r2SCAN gives Rb2Li3MnS4 (space group Ibam) a net spin moment of 0.00 μB per atom. r²SCAN+rVV10 gives RbK4As2 (space group R-3m) a mean atomic volume of 35.9 Å3/atom. PBE predicts that GdTaB3 (space group P21/m) has a largest site-resolved magnetic moment of 6.92 μ_B, a volume magnetization μ0M of 0.00 T, a magnitude of the spin polarisation P at the Fermi energy of 0.0 % and an energy advantage of parallel spin alignment over the best alternative arrangement of -4 meV per magnetic atom. r2SCAN gives CdNiO3 (space group R-3) a calculated minimum direct band gap of 1.24 eV. r2SCAN gives C14 Laves phase Na2Ba a mean atomic volume of 47.1 Å3/atom. Measurements on it find a volume of 47.33 Å³/atom (diffraction). r2SCAN gives CsInBiSb (space group C2/m) (temperature: 300, doping: 20) a Nv*K* for electrons (n = 10²⁰ cm⁻³, T = 300 K) of 5.2, a peak σS² along the most favorable axis relative to σS² along the least favorable axis at equal n-type doping (300 K) of 72.9, a Fermi surface complexity factor at 300 K for a hole concentration of 10²⁰ cm⁻³ of 1.3, a ratio of the maximum p-type power factor along the best axis to the worst-axis power factor at the same carrier concentration and 300 K of 4.2 and a two-signed Seebeck coefficient S (T = 300 K) of 83 μV/K. r²SCAN+U predicts that CuNiF5 (space group C2) has a calculated minimum direct band gap of 0.75 eV. r2SCAN gives V5O11 (space group C2/m) (remark: the magnetic order is undecided) a largest site-resolved magnetic moment of 0.80 μ_B, a volume magnetization μ0M of 0.18 T, a magnitude of the spin polarisation P at the Fermi energy of 100 % and an energy advantage of parallel spin alignment over the best alternative arrangement of 0.0 meV per magnetic atom. PBE predicts that La2ScCu2 (space group P4/mbm) has a formation energy per atom of -0.11 eV per atom. r²SCAN+U predicts that CsMnO2 (space group I-42d) has a formation energy per atom of -1.80 eV per atom. HSE06 predicts that RbK4AlO4 (space group Pmmn) has a calculated minimum direct band gap of 3.31 eV. r²SCAN linear response predicts that BaFe2PdO5 (space group Pmma) (transition: Néel) has a Weiss temperature from linear-response exchange parameters of -1291 K, a linear-response magnon bandwidth W of 142 meV and a magnon velocity vm calculated by the linear-response method of 56.0 km s⁻¹. r²SCAN+U predicts that Li5Fe2O8 (space group P2) has a largest site-resolved magnetic moment of 2.49 μ_B, a volume magnetization μ0M of 0.00 T and an energy advantage of parallel spin alignment over the best alternative arrangement of -39 meV per magnetic atom. HSE06 predicts that Ba3Ho2O6 (space group R-3c) (remark: 4f levels left out) has a calculated band gap Eg of 4.98 eV. r²SCAN+rVV10 gives Rb4Tl4ZnO5 (space group I-4) a formation energy per atom of -0.99 eV per atom. r²SCAN+U predicts that Mn7O6F2 (space group Cm) has a ρ of 3.95 g/cm³ and an energy relative to the most stable decomposition products of 120 meV atom⁻¹.